formula; symmetry; system; functional; result; observed
SnSe2; Ibam; -; GLLB-SC; theoretical lowest direct bandgap 2.313 eV; SnSe2 (CdI2 type (C6), P-3m1): smallest direct gap 1.62 eV (direct transition, optical absorption)
ScGaO3; R3c; -; HSE; theoretical lowest direct bandgap 5.744 eV; -
ordered Sn0.5Ge1.5SiN4; Pm; -; HSE06@PBE; theoretical lowest direct bandgap 3.621 eV; -
ordered Ba0.5Sr0.5ZrO3; P4/mmm; (001) in-plane biaxial strain of -1.5%; HSE06@PBE; theoretical lowest direct bandgap 5.403 eV; -
CaAl2HfO6; Imm2; -; mBJ; theoretical lowest direct bandgap 5.726 eV; -
AlP; F-43m; in the AlAs lattice; GW (G0W0@PBE); theoretical lowest direct bandgap 3.130 eV; unstrained AlP (cubic, F-43m): smallest direct gap 3.6 eV (4.2 K, at Γ point)
Si2GeO6; C222; under biaxial strain of -2.4% in the (001) plane, other dimensions fixed; HSE06@PBE; theoretical lowest direct bandgap 6.629 eV; -
alpha-Cr2O3; -; (10-10) in-plane biaxial strain of +2%; HSE; "theoretical lowest direct bandgap 4.532 eV; largest single-site spin moment (m_max) 2.848 μ_B"; "Cr2O3 (corundum, R-3c): smallest direct gap 3.2 eV (film, 300 K, UV-Vis-IR absorption); unstrained Cr2O3 (corundum, R-3c): ordered moment 2.8 μB (for Cr, neutron diffraction)"
ordered WS1.25Se0.75; Pm; -; GW (G0W0@PBE); theoretical lowest direct bandgap 1.543 eV; -
GaAl2As3; P3m1; +1.5% biaxial strain in the (0001) plane; r²SCAN; theoretical lowest direct bandgap 1.282 eV; -
Zn2GeP2Cl2; C2; -; HSE06@PBE; theoretical lowest direct bandgap 1.456 eV; -
Zr2YKO6; Amm2; -; GGA-PBEsol; theoretical lowest direct bandgap 4.062 eV; -
defect chalcopyrite HgGa2Te4; I-4; -; DFT-LDA; theoretical lowest direct bandgap 0.764 eV; -
orthorhombic tridymite (SiO2); C2221; uniaxially strained by +0.75% along [100]; HSE06@PBE; theoretical lowest direct bandgap 7.343 eV; unstrained SiO2 (P42/mnm): optical gap 8.75 eV (single crystal, 290 K, optical absorption threshold)
Cd4PbSe5; Imm2; under biaxial strain of +1.5% in the (010) plane, other dimensions fixed; HSE06@PBE; theoretical lowest direct bandgap 1.866 eV; -
AsGa3N4; P3m1; -; PBE0@PBE; theoretical lowest direct bandgap 1.791 eV; -